Computed values

When Sr3Fe3Si2SbO14 (P321) (spins 120° order) is calculated with r²SCANh, the calculated smallest direct gap is 3.757 eV, the maximum atom-resolved spin moment is 3.811 Bohr magnetons and the energy difference E − E(ferromagnetic start) is -16.98 meV per Fe atom. Experimentally, Sr3Fe3Si2SbO14 (P321) has an ordered moment of 4.31 μB (for Fe, 1.8 K, neutron powder diffraction). When orthorhombic Hg3MgS2Se2 (Cmm2) is calculated with TM (remark: doubtful: it includes the strain energy of another functional's geometry), the E_form is -0.42 eV/atom. When monoclinic YLuH2O2S2 (Pm) is calculated with hybrid DFT (HSE06), the effective mass of electrons is 1.32 m_e. We ran hybrid DFT (HSE06) on tetragonal barium niobium oxide Ba2Nb5O9 (P4/mmm) (+3% (001) biaxial strain, out-of-plane dimension fixed) and found that its DOS near E_F (about ±0.4 eV) is 0.124 states/eV per atom, its E(ε) − E(0) is 34.98 meV/atom and its average in-plane stress (σ_xx + σ_yy)/2 (tensile > 0) is 13.06 GPa. We ran DFT-LDA on fcc tantalum metal and found that its V/N is 17.7 Å³ per atom. Experiment gives Ta (P-421m) a volume of 18.41 Å³/atom (diffraction). When rhombohedral magnesium manganese bromide Mg2MnBr6 (R-3) is calculated with r²SCAN+rVV10 (remark: doubtful), the directionally averaged hole effective mass (harmonic mean) is 3.185 m_e. We ran DFT (PBEsol) on cubic plutonium monosilicide (Pm-3m) and found that its mass per unit volume is 11.51 g/cc, its mean nearest-neighbor separation is 2.944 Å, its cell parameter a is 3.399 Å and its shortest interatomic distance involving Pu is 2.944 Å. Experiment gives PuSi (orthorhombic, B27 (FeB type), Pnma) a density of 10.15 g/cm³ (calculated from lattice constants, X-ray). When tetragonal LN (P4mm) is calculated with hybrid DFT (HSE06), the mass per unit volume is 3.945 g/cc, the mean nearest-neighbor separation is 1.910 Å, the cell parameter a is 3.885 Å, the c lattice constant is 4.123 Å and the mean distance between the lithium site and the 8 closest atoms is 2.511 Å. In experiments on LiNbO3 (point group 3m, R3c), the density is 4.7 g/cm³ (single crystal). We ran DFT (PBEsol) on tetragonal Na2Mg2AsP (P-4m2) (lattice fixed to that of Na2Cd2AsP) and found that its effective mass of electrons is 0.11 m_e. We ran DFT (r2SCAN) on tetragonal intermetallic Rh2ZnCoBi8 (I4/mmm) and found that its V/N is 25.3 Å³ per atom. When hexagonal intermetallic Zr3Ti3GaBi2 (P-62m) (ε_biax = +2.4% in the (0001) plane) is calculated with DFT-LDA, the DOS near E_F (about ±0.2 eV) is 0.478 states/eV per atom. We ran DFT (PBEsol) on orthorhombic scandium manganese copper silicide Sc2MnCuSi4 (Amm2) (ε_biax = -2.4% in the (001) plane) and found that its calculated bandgap energy is 0.00 eV. When monoclinic SnSeTe (C2/m) is calculated with DFT-LDA (remark: doubtful: the average over energy may be far from the value at the Fermi level itself, and can even change the other way), the DOS near E_F (about ±0.2 eV) is 0.415 states/eV per atom. When rhombohedral intermetallic Co2RuAl4 (R3m) is calculated with hybrid DFT (HSE06), the net magnetization is 0.58 μ_B/atom. We ran rVV10 on C10H6N4O4 (Fmmm) and found that its V/N is 9.6 Å³ per atom. Experiment gives C10H6N4O4 (Fmmm) a volume of 9.86 Å³/atom (293 K, diffraction). When GaAl3P3Sb (R3m) is calculated with DFT (r2SCAN), the calculated bandgap energy is 0.90 eV.